DFT results

SnGeSi2O8 (space group C2, monoclinic) was studied in r²SCAN, where its volume equals 15.1 A^3/atom.
Within PBE+U, FeCr2Ge2O8 (space group P21/c, monoclinic) is found to have a formation energy per atom of -2.08 eV atom⁻¹.
Cu3CTe (space group Pmmm, orthorhombic) (in the Cu3CSe lattice) was studied in DFT-LDA, where its computed energy gap equals 0.00 eV.
Within r²SCAN, Sc4Mn7Al (space group P-3m1, trigonal) (uniaxial [11-20] strain of -1%) is found to have a computed energy gap of 0.00 eV.
SnCSi6 (space group P-42m, tetragonal) (uniaxial [001] strain of +1.5%) was studied in GFN1-xTB (tight binding), where its E_strain equals 1.108 meV atom⁻¹ and its axial stress under uniaxial loading (tensile positive) equals 1.153 GPa.
Experimentally, Au (Fm-3m) has a volume of 16.88 Å³/atom (293 K, diffraction). face-centered cubic gold was studied in DFT-LDA, where its volume equals 16.6 A^3/atom.
AuBSe2 (space group P3m1, trigonal) was studied in PBE+D3(BJ), where its density of states within about 0.2 eV of the Fermi energy equals 0.259 states/eV per atom.
Within GGA-PBEsol, Ti3PtAl4 (space group Pm, monoclinic) is found to have a volume of 15.3 A^3/atom.
Within GGA-PBEsol, Ba2LaAg5S6 (space group C2/m, monoclinic) (biaxial ε∥ = -2.4%, (001) plane) is found to have a d_max from Ag to its first coordination shell of 2.888 Å and a perpendicular strain ε⊥ along the (001) normal of 1.993 %.
Ga4Se3S (space group P3m1, trigonal) was studied in rev-vdW-DF2, where its electron effective mass equals 0.15 m₀.
InGa3S4 (space group P3m1, trigonal) was studied in rev-vdW-DF2, where its directionally averaged hole effective mass (harmonic mean) equals 0.344 m₀.
Ga2AlAs3 (space group P3m1, trigonal) was studied in HSE06@PBE, where its computed smallest direct gap equals 1.560 eV.